Ca1 Y3 (P4/mmm, tetragonal); DFT-PBEsol; cell volume per atom 32.8 Å^3/atom
Ag1 Cu1 Zr1 (P4/nmm, tetragonal); DFT (LDA); cell volume per atom 16.3 Å^3/atom
ScAl3N4 (R3m), -0.75% biaxial strain in the (0001) plane; vdW-DF; cell volume per atom 11.7 Å^3/atom
ordered Mg0.5Hg0.5Te (I-42d, tetragonal), pressure: 3 GPa; DFT (r2SCAN); cell volume per atom 32.4 Å^3/atom
ordered TiS0.5Se1.5 (P-1, triclinic); rVV10; cell volume per atom 22.5 Å^3/atom
Li2 N2 Sn1 (P-3m1, trigonal); vdW-DF2; cell volume per atom 10.8 Å^3/atom
AgAl (Cmme); DFT (r2SCAN); cell volume per atom 16.4 Å^3/atom; vs experimental value: AgAl (R-3m): volume 17.18 Å³/atom (diffraction)
Cu1 O1 Te1 Y1 (P4/nmm, tetragonal); HISS; cell volume per atom 18.7 Å^3/atom
TaNbRu6 (P4/mmm); hybrid DFT (HSE06); cell volume per atom 14.3 Å^3/atom
Al6 As5 P1 (C222, orthorhombic); OFR2; cell volume per atom 22.3 Å^3/atom
Ga2Al2PSb3 (Amm2); PET-OMat-S (machine-learned potential); cell volume per atom 27.7 Å^3/atom
Fe1 Pt1 Re1 (P3m1, trigonal); DFT-PBEsol (remark: not the ground state); cell volume per atom 13.5 Å^3/atom
Al3 Mo1 Ru4 (P4/mmm, tetragonal); DFT (r2SCAN); cell volume per atom 13.6 Å^3/atom
Cd1 P2 (Pna21, orthorhombic); DFT (r2SCAN); cell volume per atom 23.3 Å^3/atom; vs experimental value: volume 23.07 Å³/atom (diffraction)
C1 N1 Pt2 Zr4 (P-3m1, trigonal); hybrid DFT (HSE06); cell volume per atom 15.9 Å^3/atom
CaCuO2 (P4/mmm), -1.6% biaxial strain in the (110) plane; WC; cell volume per atom 11.3 Å^3/atom
SrLuCuSe2S (Cmc21); PET-OMAD-S (machine-learned potential); cell volume per atom 22.3 Å^3/atom
S2 Sb2 Se1 (R-3m, rhombohedral), pressure: 1.5 GPa; optPBE-vdW; cell volume per atom 25.4 Å^3/atom
Ga2 S1 Se2 (Cm, monoclinic); PET-OMAD-S (machine-learned potential); cell volume per atom 23.3 Å^3/atom
Hf2 N3 Ru1 (Immm, orthorhombic); SG4; cell volume per atom 10.8 Å^3/atom
Ag1 P1 S1 (Pnma, orthorhombic); SG4; cell volume per atom 19.9 Å^3/atom
Au4Zn (I4/mmm); PET-OMat-S (machine-learned potential); cell volume per atom 17.2 Å^3/atom
SnGe (P-3m1), at 4 GPa; DFT-PBEsol; cell volume per atom 26.7 Å^3/atom
Ge1 Sc4 Sn3 Ta4 (I4mm, tetragonal); DFT-PBEsol; cell volume per atom 20.3 Å^3/atom
Ag1 Cu1 In2 Ni1 (Cm, monoclinic); HISS+SOC; cell volume per atom 17.5 Å^3/atom
ordered LaIn0.5Al0.5 (Fm-3m, cubic); rMS-RPBEl; cell volume per atom 29.3 Å^3/atom
As1 Ru1 Ta1 (F-43m, cubic), (111) biaxial strain, ε = -1.5%; PET-OMat-S (machine-learned potential); cell volume per atom 17.5 Å^3/atom
Cr3 Si1 (Pm-3n, cubic); BLYP; cell volume per atom 12.0 Å^3/atom; vs experimental value: volume 11.81 Å³/atom (diffraction)
Mg1 Pb2 Sn1 Te4 (R3m, rhombohedral), (11-20) biaxial strain, ε = +2%; DFT-PBEsol; cell volume per atom 31.7 Å^3/atom
Ag4TeS7 (P1), +3.6% biaxial strain in the (001) plane; DFT-PBEsol; cell volume per atom 22.2 Å^3/atom
Al3 As4 In2 Sb1 (R3m, rhombohedral); DFT (r2SCAN); cell volume per atom 26.4 Å^3/atom
CuAl2-type Ta2Ni, (001) biaxial strain, ε = -3%; EAM (force field); cell volume per atom 15.1 Å^3/atom; vs experimental value: unstrained Ta2Ni (I4/mcm): volume 15.55 Å³/atom (diffraction)